{"formula": "YOs2GeP", "sg": "I4mm", "xc": "DFT (LDA)", "remark": "doubtful: it includes the strain energy of another functional's geometry", "ΔE_f [eV atom⁻¹]": -0.7}
{"formula": "Ru3GaGe2", "sg": "P-6m2", "xc": "DFT-r2SCAN", "D_calc [g cm⁻³]": 8.623, "average nearest-neighbor distance [Å]": 2.562}
{"formula": "tetragonal Pb2LiCuS2F2", "sg": "P-4m2", "xc": "DFT-HSE06", "calculated bandgap energy [eV]": 2.0}
{"formula": "1T''-vanadium(IV) telluride", "case": "under +5.4% shear between [100] and [010]", "xc": "v2-sregTM", "density of states within about 0.2 eV of the Fermi energy [states/eV per atom]": 0.537}
{"formula": "FePt3", "sg": "I4/mmm", "case": "-1.5% biaxial strain in the (001) plane", "xc": "DFT-PBEsol", "net magnetic moment μ [μB per atom]": 0.9, "observed": "unstrained FePt3 (disordered, Fm-3m): saturation moment per atom 1 μB (disordered by plastic deformation, 24.9 at.% Fe)"}
{"formula": "tetragonal ZnCN2 (zinc carbodiimide)", "sg": "I-42d", "xc": "DFT-PBEsol", "softest optical mode frequency at q = 0 (negative if unstable) [1/cm]": 54.56, "mean high-frequency relative permittivity": 3.675, "mean long-wavelength refractive index": 1.917, "Δn (n_e − n_o)": 0.481}
{"formula": "cubic Zn5NiSe8", "sg": "F-43m", "xc": "DFT-r2SCAN", "volume [Å^3/atom]": 21}
{"formula": "Na2AlF5", "sg": "Immm", "xc": "PET-MAD-S 1.6 (machine-learned potential)", "softest optical mode frequency at q = 0 (negative if unstable) [1/cm]": 135.5}
{"formula": "MnCo3", "sg": "P63/mmc", "case": "on the lattice of WCo3", "xc": "HISS", "remark": "doubtful: a control may not isolate what it is meant to, or may not be quite as described", "density of states within about 0.2 eV of the Fermi energy [states/eV per atom]": 0.159, "spin polarization P close to the Fermi level [%]": 38.90, "largest atomic spin magnetic moment [μ_B]": 4.107, "observed": "unstrained Co0.75Mn0.25 (alloy, Fm-3m): ordered moment 0.6 μB (for Co, average moment)"}
{"formula": "monoclinic Hg3Cu7", "sg": "C2/m", "case": "[001] axis strained uniaxially by -1.5%", "xc": "DFT-r2SCAN", "volume [Å^3/atom]": 14}
{"formula": "rhombohedral CO2 (carbon dioxide)", "sg": "R-3c", "xc": "rVV10", "softest optical mode frequency at q = 0 (negative if unstable) [1/cm]": 30.08}
{"formula": "tetragonal Rb2TeCl4I2", "sg": "I4/m", "xc": "PET-OMat-S (machine-learned potential)", "elastic stiffness c44 [GPa]": 3.78, "isotropic Poisson ratio (VRH)": 0.255, "longitudinal wave speed c_L in a polycrystal [km/s]": 1.743, "polycrystalline transverse sound velocity [km/s]": 1.000, "Debye temperature (elastic) [K]": 97.07}